We ran r2SCAN+rVV10 on B2O3 (P4_12_12) and found that its ΔHf is -2.54 eV/atom. When B2O3 (phase not stated) is measured, the formation enthalpy is -2.64 eV/atom (from combustion enthalpy of the element). When MgCdS2 (I-42d) is calculated with HSE06+D3, the ΔHf is -1.17 eV/atom. When GeHPO3 (Pc) is calculated with r²SCAN, the ΔHf is -1.54 eV/atom. We ran r²SCAN on RbNaP3 (Fmmm) and found that its ΔHf is -0.48 eV/atom. We ran r²SCAN on DyCu2In (Fm-3m) and found that its ΔHf is -0.38 eV/atom. We ran r²SCAN on Hf4H3 (R-3m) and found that its ΔHf is -0.34 eV/atom. When Mg2PdSb (F-43m) is calculated with r²SCAN, the ΔHf is -0.23 eV/atom. We ran r²SCAN on LiCdVO4 (I-4) and found that its ΔHf is -2.18 eV/atom. When double perovskite Ba2CaTeO6 is calculated with r2SCAN+rVV10, the ΔHf is -2.71 eV/atom. When KPt2 (Fd-3m) is calculated with r²SCAN, the ΔHf is -0.28 eV/atom. When farringtonite (Mg3(PO4)2) is calculated with r²SCAN, the ΔHf is -2.85 eV/atom. As measured, it has a formation enthalpy of -3780 kJ/mol (powder, 298 K, tabulated thermochemical value). We ran BEEF-vdW on SrCa2C3S (P2_1) and found that its ΔHf is -0.71 eV/atom. We ran HSE on CdGaAlTe4 (I-4) and found that its ΔHf is -0.55 eV/atom. We ran r2SCAN+rVV10 on RbMo2SbO8 (C2/c) and found that its ΔHf is -2.01 eV/atom. When Ga2OSe2 (Cm) is calculated with r2SCAN+rVV10, the ΔHf is -1.06 eV/atom. We ran r²SCAN on Rh2AlSi2 (P-3m1) and found that its ΔHf is -0.73 eV/atom.